Simulation summary

Within r2SCAN, NbCrC (P4/nmm) is found to have a density of states within about 0.2 eV of the Fermi level of 0.523 states/eV per atom.
Sb_Te⁰ (next to 3 Ga) in Ge2SbGaTe5 (No. 156) (36-site supercell, all Δμ = 0 relative to the elemental phases) was studied in MACE-MPA-0 (machine-learned potential) (remark: doubtful: it includes the strain energy of another functional's geometry), where its formation energy equals 0.75 eV.
ZnMn (No. 221) was studied in PBEsol, where its formation energy equals 0.10 eV/atom.
Within HSE06@PBE, ordered Si0.75Ge0.25(0 1 0) (No. 44) (6.4 Å thick hydrogen-passivated film) is found to have an electron affinity of 3.48 eV.
Within rev-vdW-DF2, a sheet of W2S3Se (Pmn21) (1 layer) is found to have a hole mass (harmonic mean over directions) of 0.444 m_e.
Within PET-MAD-S 1.6 (machine-learned potential), ordered Cs2HgTe0.5S1.5 (No. 6) is found to have a volume of 40.2 Å³/atom.
orthorhombic ZnGeN2 (Pna21) was studied in HSE06@PBE, where its computed smallest direct gap equals 3.401 eV. In the lab, it shows a band gap of 3.4 eV (direct).
Within r2SCAN, O_i⁰ in RuHfP (No. 157) (cell size N_atoms = 27) is found to have a density of states within about 0.4 eV of the Fermi level of 0.383 states/eV per atom.
The (010) surface of TiSi (Cmmm) (10.3 Å film) was studied in PBEsol, where its density of states within about 0.2 eV of the Fermi level equals 0.714 states/eV per atom.
Within LDA, ZnHgB4C2Si2 (Pm) (remark: doubtful: the cell and its end members may not have kept one structure) is found to have an energy of mixing from HgB2CSi and ZnB2CSi in the Pmn21 structure of -0.190 meV/atom.
Within HSE06, a (11-20)-oriented slab of Al2CaSi2 (thickness ≈ 8 Å, Sr substituted for the outermost Ca) is found to have an ionization energy of 3.64 eV.
Within r2SCAN+rVV10, Ga_In⁰ in GaInS3 (No. 161) (cell size N_atoms = 40) is found to have a computed widest gap near the Fermi level of 0.831 eV and a computed gap between filled and empty levels of 0.831 eV. When undoped GaInS3 (P61) is measured, the band gap is 2.73 eV (imaging spectroscopic ellipsometry).